According to optPBE-vdW, CrSc2N3 (space group #12) has a total magnetic moment per atom of 0.0 Bohr magnetons per atom.
According to DFT (LDA), BaCsSbBr6 (space group #149) (remark: doubtful: it relaxed to a cell whose proportions differ from the given one's by over 8%) has a formation energy of -1.7 eV atom⁻¹.
According to PBEsol on HSE06 bands + spin-orbit coupling, GaAlN2 (space group Pmmn) (-1% biaxial strain in the (100) plane) has a mean mobility of electrons over crystal directions at room temperature of 557.4 cm²/Vs, a 300 K electron mobility averaged within the strain plane of 558.5 cm²/Vs and an electron mobility μe normal to the strain plane at room temperature of 555.1 cm²/Vs. Experimentally, Al0.5Ga0.5N (alloy, P63mc) has an electron mobility of 33.6 cm²/(V s) (film, doped, 1.4e+18 carriers per cm³, 295 K, Hall mobility, van der Pauw Hall effect).
According to DFT-PBEsol, AlCr6Ge (space group #200) has a Voigt-Reuss-Hill Poisson ratio ν_VRH of 0.250, a polycrystalline longitudinal sound velocity of 7.668 km s⁻¹, a polycrystalline transverse sound velocity of 4.425 km s⁻¹ and a Debye temperature from elastic constants of 645.0 K.
According to PET-OMat-S (machine-learned potential), NiCu3Ag2 (space group P-3m1) has a G_VRH of 38.61 GPa, an E_VRH of 105.1 GPa, a C11 of 195.9 GPa, a C12 of 102.9 GPa, a C13 of 85.91 GPa and a C33 of 196.8 GPa.
According to DFT-HSE06, Al2SSe2 (space group #9) has a calculated energy gap of 3.7 eV.
According to DFT-PBEsol, Al2Zn6MgLi3 (space group #160) has a bulk modulus B of 61 GPa.
According to PET-OMat-S (machine-learned potential), SrGeS2 (space group #166) has a bulk modulus B of 55 GPa.
At the DFT-HSE06 level, AlZnTa2 (space group #38) (+3% (001) biaxial strain, out-of-plane dimension fixed) shows a calculated energy gap of 0.0 eV.
At the DFT-PBEsol level, Ti2HfNbC4 (space group P4mm) shows an intrinsic resistivity at 300 K of 20 μΩ cm.
At the DFT-r2SCAN level, Al2GaZnIn (space group #107) shows a calculated density of 5.301 g/cm³, a mean NN distance of 2.631 Å, a lattice parameter a of 4.099 Å, a c of 11.33 Å and a mean distance between the indium site and the 16 closest atoms of 3.321 Å.
According to DFT-PBEsol, InZn2Sc3 (space group #123) has a cell volume per atom of 19 A^3/atom.
At the DFT-PBEsol level, AlWNbTi (space group #139) shows a polycrystalline longitudinal sound velocity of 5.450 km s⁻¹, a polycrystalline transverse sound velocity of 2.830 km s⁻¹ and a Debye temperature from elastic constants of 372.9 K.
At the DFT-HSE06 level, AgLiTe (space group #216) shows a formation energy of -0.7 eV atom⁻¹.
According to DFT-HSE06, quartz-type germanium oxide has a calculated energy gap of 5.5 eV. As measured, GeO2 (P3121) has a band gap of 6.6 eV (hexagonal, quartz type).
At the DFT-r2SCAN level, Al2In3P5 (space group #119) (+2% (001) biaxial strain, out-of-plane dimension fixed) shows a strain energy of 9.682 meV per atom and a mean in-plane stress σ∥ (positive = tensile) of 3.158 GPa.
According to DFT-PBEsol, BiAg2NaBr3Cl3 (space group #1) has a static dielectric constant ε0 of 13.
According to AM05, BaSrSi4 (space group F-43m) has a formation energy of -0.3 eV atom⁻¹.
According to r2SCAN+D3(BJ)-ATM, V2Ru5Ir (space group Amm2) has a cell volume per atom of 13 A^3/atom.
At the DFT-PBEsol level, Al3GaSb3As (space group #25) shows a cell volume per atom of 27 A^3/atom.
At the r2SCAN+rVV10 level, PdPtAg2 (space group #123) shows a density of states within about 0.2 eV of the Fermi energy of 0.467 states/eV per atom and an average Fermi velocity of 6.972 10⁵ m/s.
At the DFT-PBEsol level, Zn6CuMn (space group #123) (-2% isotropic strain within the (001) plane) shows a wavenumber of the lowest-lying optical phonon at the Brillouin zone centre (negative if imaginary) of 108.4 cm-1.
At the DFT (LDA) level, Ba3OS2 (space group #164) (uniaxial [1-100] strain of +2.4%, laterally clamped) shows a strain energy of 3.482 meV per atom and a longitudinal stress in uniaxial tension (+) or compression (−) of 1.820 GPa.
According to TPSSh, MgZn5Te6 (space group P3m1) (-1.6% biaxial strain in the (10-10) plane) has a calculated lowest direct band-gap energy E_dir of 2.122 eV.